According to PET-OMAD-S (machine-learned potential), RhAl (rhodium aluminide) (space group P4/mmm) has a Hill-averaged shear modulus G_H of 99.11 GPa, a polycrystalline Young's modulus (Hill) of 253.3 GPa, a maximum zone-centre vibrational frequency of the computational cell of 328.5 cm⁻¹, a Voigt-Reuss-Hill Poisson ratio ν_VRH of 0.278, a longitudinal acoustic velocity (polycrystalline average) of 6.258 km s⁻¹ and an isotropic aggregate V_S of 3.469 km s⁻¹.

According to PBEsol, YSc2InN4 (space group Cmmm) (remark: doubtful) has a one-third of the trace of the high-frequency dielectric tensor of 10.34 and a n_avg (long-wavelength limit, mean over directions) of 3.216.

At the vdW-DF-C09 level, MnFe2ZnN (space group P4/mmm) (+2% biaxial strain in the (110) plane, other dimensions held) shows a density of states within about 0.2 eV of the Fermi energy of 0.995 states/eV per atom, a spin polarization around the Fermi energy of -44.02 % and a largest on-site spin moment of 2.940 μB.

According to WC, B2 MnZn has a total magnetic moment per atom of 1.60 μ_B/atom.

At the r²SCAN+rVV10 level, Sc3Ru2Ir (space group P4/mmm) shows a mean atomic volume of 16.2 Å³ per atom.

At the HSE06 level, Ge3Te4 (space group R-3m) (remark: doubtful) shows a density of states within about 0.2 eV of the Fermi energy of 0.581 states/eV per atom.

At the PBEsol level, VNb2CN2 (space group I4/mmm) shows a K_0 of 259 GPa.

At the r²SCAN level, MgZr (space group P-3m1) shows a theoretical band gap of 0.00 eV.

According to PBEsol, PdSn2 (space group Fm-3m) (remark: doubtful) has a density of states within about 0.4 eV of the Fermi energy of 0.379 states/eV per atom.

At the LDA level, CaMgZnAl (space group F-43m) (pressurized to 4.5 GPa) (remark: without LO-TO splitting) shows a maximum zone-center phonon frequency (no LO-TO splitting) of 295 cm⁻¹.

According to AM05, TiMoN2 (space group Pnnm) has a density of states within about 0.2 eV of the Fermi energy of 0.394 states/eV per atom.

At the HISS level, InGeTe2 (space group R-3m) (remark: without LO-TO splitting) shows a maximum zone-center phonon frequency (no LO-TO splitting) of 153 cm⁻¹.

At the PBEsol level, Ni2CuAl (space group I4/mmm) shows a density of states within about 0.2 eV of the Fermi energy of 0.326 states/eV per atom, an average band velocity magnitude at E_F of 6.721 10⁵ m/s, a Hill-averaged shear modulus G_H of 80.29 GPa, a polycrystalline Young's modulus (Hill) of 210.8 GPa, a direction-averaged Drude plasma frequency of 6.058 eV and an intraband plasma energy for polarisation parallel to the basal plane of 5.043 eV.

At the r²SCAN+rVV10 level, MnCo2Pd (space group P4mm) shows a mean atomic volume of 12.7 Å³ per atom.

At the r²SCAN level, V (space group Im-3m) shows a lattice parameter a of 2.981 Å, a mass per unit volume of 6.383 g/cm³, a nearest-neighbor distance averaged over all atoms of 2.582 Å, a shortest V–neighbor distance in the first coordination shell of 2.582 Å and a distance from vanadium to the furthest atom in its first coordination sphere of 2.582 Å. In the lab, it shows a = 3.04 Å (bcc) and a density of 5.98 g/cm³ (single crystal, 298 K, X-ray diffraction).

At the PET-OMat-S (machine-learned potential) level, Mg2Hg4Se3S3 (space group P1) shows an isotropic aggregate V_S of 1.628 km s⁻¹ and an elastic Debye temperature θ_D of 180.8 K.

At the vdW-DF3-opt2 level, Cs4PdPtH4 (space group Cmmm) shows a mean atomic volume of 25.4 Å³ per atom.

At the r²SCAN level, TiIrRhIn (space group I-4m2) ((001)-plane biaxial strain: -1%) shows a lowest Γ-point phonon frequency excluding acoustic modes (imaginary reported as negative) of 138.7 cm⁻¹.

At the HSE06 level, Na4H4TeS3 (space group Cm) shows a theoretical band gap of 1.65 eV.

At the HISS level, ordered Hg0.4Zn0.6S0.2Se0.8 (space group R3m) (at the lattice parameters of Cd2Zn3SSe4) shows a theoretical direct band gap of 1.312 eV.

According to r²SCAN+D3(BJ)-ATM, Ca2ClFAt2 (space group P-4m2) has a mean atomic volume of 29.0 Å³ per atom.

At the LDA level, HfIr2Ga (space group I4/mmm) ((001)-plane biaxial strain: -1.6%) shows a mean atomic volume of 14.8 Å³ per atom.

At the AM05 level, Sr2Ca2Bi2S (space group I4/mmm) shows an E_f of -1.23 eV per atom.

At the PET-OMat-S (machine-learned potential) level, ScSi2 (scandium disilicide) (space group Cmcm) shows a mean atomic volume of 16.8 Å³ per atom. Experimentally, ScSi2 (P6/mmm) has a volume of 14.97 Å³/atom (diffraction).